First-principles data

Calculations on triclinic LiVWO6 (P-1, #2) with DFT-HSE06 yield a calculated bandgap energy of 4.46 eV.
Calculations on ZnScO2 (P3) with DFT-r2SCAN yield a V/N of 12.4 Å^3/atom.
With r2SCAN+rVV10, we obtain for trigonal Cu2Mo2Te5 (P312, #149) a V/N of 23.9 Å^3/atom.
Calculations on tetragonal BiMnO4 (I41/amd, #141) with DFT-r2SCAN yield a net spin moment of 0.00 μB per atom.
Calculations on Mg3O2Se (P4/mmm) with r2SCAN+rVV10 yield a net spin moment of 0.00 μB per atom.
With DFT-r2SCAN, we obtain for monoclinic Nb5B3 (P2/m, #10) a calculated bandgap energy of 0.00 eV.
With r2SCAN+rVV10, we obtain for PtGa2SiS6 (R-3m) a calculated bandgap energy of 0.00 eV.
Calculations on the (010) orthorhombic Cu4SiTe4 surface (P2221, #17) with DFT-r2SCAN (remark: perhaps lowered by a distortion) yield a surface energy per unit area of 0.16 J/m2.
Calculations on orthorhombic Gd2SnO5 (P212121, #19) with r2SCAN+rVV10 (remark: the magnetic order is undecided) yield a highest magnetic moment on any atom of 6.85 μ_B, a μ0M of 0.00 T and a FM stabilisation energy against the most favourable competing order of -2 meV per magnetic atom.
With r2SCAN+U, we obtain for CdMnO3 (R-3c) a net spin moment of 0.00 μB per atom.
Calculations on chalcopyrite LiInS2 (I-42d, #122) with r2SCAN+rVV10 yield a relative energy of the α-NaFeO2-type phase of 11 meV/atom.
With DFT-r2SCAN, we obtain for orthorhombic MoCo3Ni3 (Pmmn, #59) a V/N of 11.6 Å^3/atom.
In experiments on Fe3Ga (Pm-3m), the volume is 12.45 Å³/atom (diffraction). With DFT-PBEsol, we obtain for D03 Fe3Ga (Fm-3m) (compare: structure) a V_PBEsol of 11.37 Å^3/atom, a PBEsol formation enthalpy ΔHf at 0 K of -0.091 eV/atom and a PBEsol max. site moment of 2.39 μ_B.
Calculations on monoclinic ScSi2O6 (P2/c, #13) with DFT-r2SCAN yield a net spin moment of 0.00 μB per atom.
Calculations on ScVGe (I4/mmm) with DFT-r2SCAN yield a V/N of 17.7 Å^3/atom.
Calculations on monoclinic MgAl2ZrN4 (Pc, #7) with DFT-r2SCAN yield a V/N of 12.1 Å^3/atom.